Crystal & Space group & System & Theory & Zero-frequency IPA refractive index n(0) & Static birefringence Δn (IPA) & experimental value \\
\hline
AsIO5 & Cc & gap: HSE06, wavelength: 589, thickness: 500 & r²SCAN with independent particles and HSE06's gap, at long wavelengths & 1.96 & 0.143 & - \\
rock salt zinc(II) sulfide & - & gap: HSE06, wavelength: 633, thickness: 500 & r²SCAN with independent particles and HSE06's gap, at long wavelengths & 2.82 & 0.000 & ZnS (phase not stated): refractive index 2.35 (nominal, over 0.4-20 um); ZnS (wurtzite, P63mc): size of the birefringence 0.02 \\
Na$_3$Mg$_2$SbS$_6$ & C2/m & gap: HSE06, wavelength: 225, thickness: 500 & r²SCAN with independent particles and HSE06's gap, at long wavelengths & 2.28 & 0.112 & - \\
Sr3Al3TaSi2O14 & P321 & gap: HSE06, wavelength: 470, thickness: 500 & r²SCAN with independent particles and HSE06's gap, at long wavelengths & 1.721 & 0.018 & - \\
Sr$_3$Al$_2$O$_6$ (tristrontium aluminate) & I4/mmm & gap: HSE06, wavelength: 589, thickness: 500 & r²SCAN with independent particles and HSE06's gap, at long wavelengths & 1.80 & 0.024 & Sr3Al2O6 (Pa-3): refractive index 1.728 (powder, at 589 nm, grain immersion) \\
Bi$_2$TeSe$_2$ & Pnma & gap: HSE06, wavelength: 589, thickness: 500 & r²SCAN with independent particles and HSE06's gap, at long wavelengths & 4.03 & 0.626 & - \\
Y$_2$FeCrO$_6$ & P2$_1$/c & gap: own, wavelength: 589, thickness: 500 & r²SCAN+U with independent particles and r²SCAN+U's gap, at long wavelengths & 2.28 & 0.058 & - \\
BaYCuS$_3$ & Cmcm & gap: HSE06, wavelength: 589, thickness: 500 & r²SCAN with independent particles and HSE06's gap, at long wavelengths & 2.401 & 0.075 & - \\
Cu$_2$CdSiTe$_2$S$_2$ & C2 & gap: HSE06, wavelength: 589, thickness: 500 & r²SCAN with independent particles and HSE06's gap, at long wavelengths & 2.80 & 0.110 & - \\
NaTaN$_2$ & R-3m & gap: HSE06, wavelength: 589, thickness: 500 & r²SCAN with independent particles and HSE06's gap, at long wavelengths & 2.698 & 0.587 & - \\
InGaSe$_3$ & P6$_1$ & gap: own, wavelength: 589, thickness: 500 & r²SCAN with independent particles and r²SCANh's gap, at long wavelengths & 2.562 & 0.032 & - \\
Mg5Te4S & I-4m2 & gap: G0W0, wavelength: 589, thickness: 500 & r²SCAN with independent particles and G0W0's gap, at long wavelengths & 2.12 & 0.019 & - \\
MgGa2SnAs4 & I-42m & gap: HSE06, wavelength: 589, thickness: 500 & r²SCAN with independent particles and HSE06's gap, at long wavelengths & 3.203 & 0.018 & - \\
Ca$_4$Mg$_3$H$_{14}$ & P-62m & gap: G0W0, wavelength: 589, thickness: 500 & r²SCAN with independent particles and G0W0's gap, at long wavelengths & 1.84 & 0.045 & - \\
TiSnO$_4$ & Cmmm & gap: HSE06, wavelength: 589, thickness: 500 & r²SCAN with independent particles and HSE06's gap, at long wavelengths & 2.155 & 0.192 & - \\
BaTi$_2$O$_5$ (barium dititanate) & C2 & gap: HSE06, wavelength: 589, thickness: 500 & r²SCAN+rVV10 with independent particles and HSE06's gap, at long wavelengths & 2.16 & 0.016 & - \\
ordered Mg$_{0.75}$Hg$_{0.25}$Se & P-43m & gap: HSE06, wavelength: 589, thickness: 500 & r²SCAN+rVV10 with independent particles and HSE06's gap, at long wavelengths & 2.30 & 0.000 & - \\
BiCd$_2$O$_2$(AsO$_4$) & Cmc2$_1$ & gap: own, wavelength: 589, thickness: 500 & r²SCAN with independent particles and r²SCAN's gap, at long wavelengths & 2.09 & 0.088 & - \\
GeSe$_2$ (germanium diselenide) & Fdd2 & gap: HSE06, wavelength: 589, thickness: 500 & r²SCAN with independent particles and HSE06's gap, at long wavelengths & 2.57 & 0.064 & GeSe2 (phase not stated): refractive index 3.32 (at 589 nm, greatest principal value) \\
NaLuGeO4 & Pnma & gap: HSE06, wavelength: 589, thickness: 500 & r²SCAN with independent particles and HSE06's gap, at long wavelengths & 1.733 & 0.025 & - \\
Na$_2$CaP$_4$O$_{12}$ & P4/nbm & gap: HSE06, wavelength: 589, thickness: 500 & r²SCAN with independent particles and HSE06's gap, at long wavelengths & 1.57 & 0.014 & - \\
CaMnSnO$_4$ & Pmc2$_1$ & gap: own, wavelength: 589, thickness: 50 & r²SCAN+U with independent particles and r²SCAN+U's gap, at long wavelengths & 2.03 & 0.017 & - \\
Ba2HfTiO6 & P4/mmm & gap: HSE06, wavelength: 193, thickness: 500 & r²SCAN with independent particles and HSE06's gap, at long wavelengths & 2.14 & 0.007 & - \\
BaCo$_2$(PO$_4$)$_2$ & P-3 & gap: own, wavelength: 589, thickness: 500 & r²SCAN+U with independent particles and r²SCAN+U's gap, at long wavelengths & 1.658 & 0.015 & - \\